When TeO2 (Fdd2) is calculated with DFT (r2SCAN), the powder d_eff is 4.00 pm/V, the largest second-harmonic generation d coefficient for all-parallel polarisations is 6.25 pm/V and the Miller coefficient is 0.102 pm/V.

We ran DFT (r2SCAN) on ordered Ga0.5Al0.5N (Pmc21) and found that its powder d_eff is 0.98 pm/V, its largest second-harmonic generation d coefficient for all-parallel polarisations is 1.35 pm/V and its Miller coefficient is 0.019 pm/V.

We ran DFT (r2SCAN) on HfAuIn (F-43m) and found that its powder d_eff is 180 pm/V, its largest second-harmonic generation d coefficient for all-parallel polarisations is 246 pm/V, its refractive index (RI) is 4.34 and its Miller coefficient is 0.032 pm/V.

We ran DFT (r2SCAN) on AgMgInF6 (P42nm) and found that its powder d_eff is 0.70 pm/V, its largest second-harmonic generation d coefficient for all-parallel polarisations is 0.80 pm/V and its Miller coefficient is 0.292 pm/V.

When ordered Hf0.5Zr0.5O2 (I41md) is calculated with DFT (r2SCAN), the powder d_eff is 0.04 pm/V, the largest second-harmonic generation d coefficient for all-parallel polarisations is 0.05 pm/V and the Miller coefficient is 0.001 pm/V.

When La4Cu4O4Se3S (P4mm) is calculated with DFT (r2SCAN), the powder d_eff is 0.66 pm/V, the largest second-harmonic generation d coefficient for all-parallel polarisations is 0.79 pm/V and the Miller coefficient is 0.003 pm/V.

We ran DFT (r2SCAN) on Mg2SiSe4 (I-42m) and found that its powder d_eff is 6.85 pm/V, its largest second-harmonic generation d coefficient for all-parallel polarisations is 9.35 pm/V and its Miller coefficient is 0.144 pm/V.

We ran DFT (r2SCAN) on CuGaSnSe4 (I-4) and found that its powder d_eff is 89.1 pm/V, its largest second-harmonic generation d coefficient for all-parallel polarisations is 122 pm/V and its Miller coefficient is 0.162 pm/V.

Measurements on Bi12TiO20 (I23) find a refractive index of 2.563 (at 633 nm). When Bi12TiO20 (I23) is calculated with DFT (r2SCAN), the powder d_eff is 4.48 pm/V, the largest second-harmonic generation d coefficient for all-parallel polarisations is 6.12 pm/V, the refractive index (RI) is 2.389 and the Miller coefficient is 0.043 pm/V.

We ran DFT (r2SCAN) on Sr4BiSbO (I4mm) and found that its powder d_eff is 7.48 pm/V, its largest second-harmonic generation d coefficient for all-parallel polarisations is 9.76 pm/V and its Miller coefficient is 0.026 pm/V.

We ran DFT (r2SCAN) on MgBeS2 (Cm) and found that its powder d_eff is 1.47 pm/V, its largest second-harmonic generation d coefficient for all-parallel polarisations is 2.84 pm/V and its Miller coefficient is 0.039 pm/V.

We ran DFT (r2SCAN) on ordered Hf0.5Ti0.5O2 (P1) and found that its powder d_eff is 2.22 pm/V, its largest second-harmonic generation d coefficient for all-parallel polarisations is 3.93 pm/V and its Miller coefficient is 0.027 pm/V.